First-principles data

| Crystal | Space group | Case | Functional | Result | expt. |
|---|---|---|---|---|---|
| LaBiFe2O6 | R3 | - | r2SCAN meta-GGA | maximum site-projected spin moment 3.926 μB | - |
| EuCdZnP2 | P3m1, no. 156 | (11-20)-plane biaxial strain: +3%, cell clamped out of plane | DFT (PBEsol) | maximum site-projected spin moment 6.572 μB; strain-induced change in total energy 16.55 meV atom⁻¹; average in-plane stress (tensile positive) 4.149 GPa | - |
| SrTi3O6 | P4/mmm, no. 123 | - | PBE+U | maximum site-projected spin moment 1.799 μB | - |
| CuCrS2 | R3m | +1% biaxial strain in the (0001) plane | r2SCAN meta-GGA | maximum site-projected spin moment 3.064 μB; strain-induced change in total energy 1.583 meV atom⁻¹; average in-plane stress (tensile positive) 1.677 GPa | unstrained CuCrS2 (R3m): ordered moment = 2.37 μB (for Cr, by neutron diffraction) |
| spinel FeCr2S4 | Fd-3m, no. 227 | - | DFT (PBE) | maximum site-projected spin moment 2.973 μB | ordered moment = 4.2 μB (powder, for Fe, neutron diffraction) |
| CaCr3O7 | Pmmn | - | r2SCAN meta-GGA | maximum site-projected spin moment 2.230 μB | - |
| MgCoO2 | R-3m, no. 166 | - | LAK | maximum site-projected spin moment 2.681 μB | - |
| pyrochlore Mn2Sb2O7 | - | - | r2SCAN meta-GGA | maximum site-projected spin moment 4.590 μB | - |